DFT results

Q: What does r2SCAN+D3(BJ) give for Cd substituting for Ni in O1-NiO2 (P-3m1) (5.56% Cd)?
A: The calculated maximum gap around the Fermi energy is 0.697 eV and the calculated energy gap between occupied and unoccupied states is 0.697 eV.

Task: estimate the HSE06 result for a neutral B vacancy (site 1 of 2) in monoclinic B$_3$Cd$_5$ClO$_9$ (#8) (36-atom cell).
Answer: calculated maximum gap around the Fermi energy 2.415 eV and calculated energy gap between occupied and unoccupied states 0.000 eV

Task: estimate the HSE06 result for a P dopant on a Ge site in tetragonal ordered Ge$_{0.2}$Si$_{0.8}$ (#88) (1 in 8).
Answer: calculated maximum gap around the Fermi energy 1.082 eV and calculated energy gap between occupied and unoccupied states 0.000 eV
Experimentally, Ge0.2Si0.8 (alloy, amorphous) has an optical gap of 1.62 eV (film, hydrogenated (a-Si1-xGex:H), glow discharge).

Task: estimate the HSE06 result for a Gd dopant on an Y site in tetragonal BaF$_5$Y (#123) (1 in 4).
Answer: calculated maximum gap around the Fermi energy 8.823 eV, calculated energy gap between occupied and unoccupied states 8.823 eV, cell spin magnetic moment 7 μ_B and maximum site-projected spin moment 6.841 μ_B

Task: estimate the HSE06 result for an Au dopant on a Sn site in LN-type O$_3$SnZn (1 in 8) (remark: doubtful: the run may have ended in a false, metastable or unconverged electronic or spin state).
Answer: calculated maximum gap around the Fermi energy 2.058 eV and calculated energy gap between occupied and unoccupied states 0.000 eV
In the lab, undoped O3SnZn (R3c) shows a band gap of 3.4 eV.

Q: What does HSE06 give for a sheet of Sn2NiF6?
A: The calculated maximum gap around the Fermi energy is 4.773 eV, the calculated energy gap between occupied and unoccupied states is 4.773 eV and the maximum site-projected spin moment is 1.793 μ_B.

Q: What does optB88-vdW give for a Sn dopant on a Cu site in stannite CdCu$_2$GeSe$_4$ (1 in 8)?
A: The calculated maximum gap around the Fermi energy is 0.329 eV and the calculated energy gap between occupied and unoccupied states is 0.000 eV.
In the lab, undoped CdCu2GeSe4 (α, stannite type, I-42m) shows a band gap of 1.2 eV.

Q: What does DD-RSH-CAM give for tetragonal BaO2 (I4/mmm)?
A: The calculated maximum gap around the Fermi energy is 5.758 eV and the calculated energy gap between occupied and unoccupied states is 5.758 eV.

Task: estimate the r2SCAN+rVV10 result for skippenite (Bi2Se2Te) (R-3m).
Answer: calculated maximum gap around the Fermi energy 0.976 eV and calculated energy gap between occupied and unoccupied states 0.976 eV
Measurements on Bi2Se2Te (alloy, R-3m) find a band gap of 0.25 eV (ARPES at 10-80 K).

Q: What does HSE06 give for a neutral bismuth monovacancy (site 1 of 2) in LaBi2AlO6 (R3) (30-atom host supercell)?
A: The calculated maximum gap around the Fermi energy is 2.376 eV and the calculated energy gap between occupied and unoccupied states is 0.000 eV.

Q: What does r2SCAN+rVV10 give for a Ti dopant on a Fe site in rhombohedral Cs$_4$F$_{12}$Fe$_2$KLi (#166) (1 in 4) (remark: doubtful: the moment doesn't fit the electron count, so bands are partly filled on this k-mesh)?
A: The calculated maximum gap around the Fermi energy is 2.695 eV and the calculated energy gap between occupied and unoccupied states is 0.000 eV.

Task: estimate the HSE06 result for a two-dimensional (2D) nanosheet of ordered In$_{0.5}$Ga$_{0.5}$Te.
Answer: calculated maximum gap around the Fermi energy 2.034 eV and calculated energy gap between occupied and unoccupied states 2.034 eV

Q: What does HSE06 give for Mg3MnN3 (P-3)?
A: The calculated maximum gap around the Fermi energy is 1.817 eV, the calculated energy gap between occupied and unoccupied states is 1.817 eV and the maximum site-projected spin moment is 1.808 μ_B.

Q: What does r2SCAN+rVV10 give for a P dopant on a Te site in orthorhombic MoSTe (#62) (1 in 8)?
A: The calculated maximum gap around the Fermi energy is 0.568 eV and the calculated energy gap between occupied and unoccupied states is 0.000 eV.

Task: estimate the PBEsol result for a W dopant on a Ge site in tetragonal GeS$_2$ (#122) (1 in 10).
Answer: calculated maximum gap around the Fermi energy 1.161 eV and calculated energy gap between occupied and unoccupied states 0.609 eV
Experimentally, undoped GeS2 (phase not stated) has a band gap of 3.4 eV.

Task: estimate the HSE06 result for a neutral Ti-on-vanadium antisite defect in rhombohedral O$_3$TiV (#155) (40-atom cell).
Answer: calculated maximum gap around the Fermi energy 0.375 eV, calculated energy gap between occupied and unoccupied states 0.000 eV, cell spin magnetic moment 1 μ_B and maximum site-projected spin moment 2.320 μ_B

Task: estimate the r2SCAN+D3(BJ)-ATM result for hexagonal InO$_3$Y (#185).
Answer: calculated maximum gap around the Fermi energy 2.656 eV and calculated energy gap between occupied and unoccupied states 2.656 eV
In the lab, it shows a band gap of 3.8 eV (powder, diffuse reflectance edge).

Task: estimate the HISS result for a neutral Sr vacancy in rhombohedral HfLa$_2$O$_6$Sr (#146) (40-atom cell).
Answer: calculated maximum gap around the Fermi energy 5.001 eV, calculated energy gap between occupied and unoccupied states 0.171 eV, cell spin magnetic moment 2 μ_B and maximum site-projected spin moment 0.430 μ_B

Q: What does HSE06 give for a neutral Sc-on-Mg antisite in MgScCrS4 (Imma) (28-atom cell)?
A: The calculated maximum gap around the Fermi energy is 1.861 eV, the calculated energy gap between occupied and unoccupied states is 0.000 eV, the cell spin magnetic moment is 13 μ_B and the maximum site-projected spin moment is 3.198 μ_B.

Task: estimate the MS-PBEl result for BaSrGeO4 (P21/m).
Answer: calculated maximum gap around the Fermi energy 4.394 eV and calculated energy gap between occupied and unoccupied states 4.394 eV

Task: estimate the HSE06 result for tetragonal Al$_3$GaIn$_2$Sb$_6$ (#115).
Answer: calculated maximum gap around the Fermi energy 1.149 eV and calculated energy gap between occupied and unoccupied states 1.149 eV

Q: What does HSE06+D3(BJ) give for a neutral Zr vacancy (site 1 of 3) in trigonal HfS$_7$SeZr$_3$ (#156) (36-atom cell)?
A: The calculated maximum gap around the Fermi energy is 1.222 eV and the calculated energy gap between occupied and unoccupied states is 1.222 eV.

Task: estimate the HSE12 result for rhombohedral GeSi$_{11}$ (#146).
Answer: calculated maximum gap around the Fermi energy 1.155 eV and calculated energy gap between occupied and unoccupied states 1.155 eV

Task: estimate the HSE06+D3(BJ) result for a neutral S vacancy (site 1 of 6) in trigonal HfPtS$_6$Sn (#156) (36-atom cell).
Answer: calculated maximum gap around the Fermi energy 0.797 eV and calculated energy gap between occupied and unoccupied states 0.797 eV

Task: estimate the PBEsol result for a neutral Te-on-Hg antisite defect in rhombohedral ordered Hg$_{0.5}$Mg$_{0.5}$Te (#160) (28-atom cell).
Answer: calculated maximum gap around the Fermi energy 0.686 eV and calculated energy gap between occupied and unoccupied states 0.686 eV

Q: What does r2SCAN+rVV10 give for Sn substituting for Bi in AgBiF4 (I41md) (1 in 4)?
A: The calculated maximum gap around the Fermi energy is 1.213 eV and the calculated energy gap between occupied and unoccupied states is 0.050 eV.

Task: estimate the DD-r2SCANH result for a neutral Cd-on-Sn antisite in Cd3ZnSn2O8 (Imm2) (28-atom cell) (remark: doubtful: the moment doesn't fit the electron count, so bands are partly filled on this k-mesh).
Answer: calculated maximum gap around the Fermi energy 1.208 eV, calculated energy gap between occupied and unoccupied states 0.000 eV, cell spin magnetic moment 1 μ_B and maximum site-projected spin moment 0.652 μ_B

Q: What does HSE06 give for a P dopant on a Se site (site 1 of 2) in tetragonal ordered PbSe$_{0.5}$Te$_{0.5}$ (#123) (1 in 6)?
A: The calculated maximum gap around the Fermi energy is 0.614 eV and the calculated energy gap between occupied and unoccupied states is 0.000 eV.
In the lab, undoped PbSe0.5Te0.5 (alloy, Fm-3m) shows a band gap of 0.3 eV (300 K, optical gap).

Task: estimate the HSE06 result for a Sn dopant on a Sb site (site 4 of 4) in tetragonal Al$_2$Ga$_5$Sb$_7$ (#119) (7.14% Sn).
Answer: calculated maximum gap around the Fermi energy 0.798 eV and calculated energy gap between occupied and unoccupied states 0.000 eV

Task: estimate the PBEsol result for a Ga dopant on a Ge site (site 3 of 3) in triclinic Cu$_3$Ge$_5$K$_2$O$_{14}$ (#2) (1 in 5).
Answer: calculated maximum gap around the Fermi energy 0.580 eV and calculated energy gap between occupied and unoccupied states 0.000 eV

Task: estimate the HSE06 result for P substituting for S (next to 3 Cd and 1 Zn) in Cd2HgZnS4 (Pm) (6.25% P).
Answer: calculated maximum gap around the Fermi energy 1.528 eV and calculated energy gap between occupied and unoccupied states 0.000 eV

Task: estimate the r2SCAN result for hexagonal LaO$_4$P (#180).
Answer: calculated maximum gap around the Fermi energy 5.576 eV and calculated energy gap between occupied and unoccupied states 5.576 eV
Experimentally, LaO4P (P21/c) has an optical gap of 8.0 eV (host exciton creation energy near 10 K).